Compound & Space group & Theory & Result & measured \\
\hline
β-SnF2 & P212121 & HSE & calculated lowest direct bandgap 4.92 eV & - \\
MgSc2S4 & Imma & HSE & calculated lowest direct bandgap 2.00 eV; crystal density 2.85 g/cm^3; formation energy ΔEcp relative to the most competing phases 49 meV/atom & MgSc2S4 (Fd-3m): band gap = 3.0 eV (powder, 300 K, optical) \\
InHS2 & Pmn21 & HSE & calculated lowest direct bandgap 1.97 eV & - \\
BaRe2O8 & I4/m & HSE & calculated lowest direct bandgap 5.80 eV & - \\
NaBiF4 & P4/mmm & HSE & calculated lowest direct bandgap 6.49 eV & - \\
BiSbS2I2 & Pmn21 & HSE & calculated lowest direct bandgap 2.36 eV & - \\
Sn6SiO8 & F-43m & HSE & calculated lowest direct bandgap 2.45 eV & - \\
gamma-GeSe & P63mc & HSE & calculated lowest direct bandgap 0.46 eV & GeSe (Pnma): smallest direct gap = 1.15 eV (single crystal, room-temperature absorption) \\
ZnBe4S5 & P21 & HSE & calculated lowest direct bandgap 4.92 eV; crystal density 2.84 g/cm^3; formation energy ΔEcp relative to the most competing phases 19 meV/atom & - \\
CdGaAsS & R3m & HSE & calculated lowest direct bandgap 1.40 eV & - \\
Ba2Cu2HfSe5 & C2/m & HSE & calculated lowest direct bandgap 1.01 eV & - \\
BaH2SeI2 & Pnma & r²SCAN & calculated lowest direct bandgap 3.78 eV; calculated Eg (with SOC) 3.52 eV & - \\
La2AlO3N & I4mm & HSE & calculated lowest direct bandgap 2.20 eV & - \\
CuAuI2 & Cccm & HSE & calculated lowest direct bandgap 2.83 eV & - \\
Pb3P4O13 & P-1 & HSE & calculated lowest direct bandgap 5.52 eV & - \\
BrF3 & Cmc21 & HSE & calculated lowest direct bandgap 4.37 eV & - \\
Ba4SbTe2F7 & P3m1 & HSE06+D3 & calculated lowest direct bandgap 1.90 eV; crystal density 5.36 g/cm^3 & - \\
R-Nb2O5 & C2/m & HSE & calculated lowest direct bandgap 4.43 eV & Nb2O5 (orthorhombic T-phase, Pbam): band gap = 3.42 eV (powder, UV-vis spectroscopy) \\
Li2MgH4 & Fd-3m & HSE & calculated lowest direct bandgap 5.01 eV; crystal density 1.06 g/cm^3 & - \\
InGa2P4H3 & Cmc21 & HSE & calculated lowest direct bandgap 2.16 eV; crystal density 3.42 g/cm^3; formation energy ΔEcp relative to the most competing phases 76 meV/atom & - \\
ScOI & Pmmn & rev-vdW-DF2 & calculated lowest direct bandgap 2.05 eV & - \\
La2SnSe4 & I212121 & HSE & calculated lowest direct bandgap 2.38 eV; calculated Eg (with SOC) 1.96 eV & - \\
Tl2BaF4 & I4/mmm & HSE & calculated lowest direct bandgap 4.86 eV & - \\
RbGa(SeO4)2 & P321 & HSE & calculated lowest direct bandgap 4.86 eV & - \\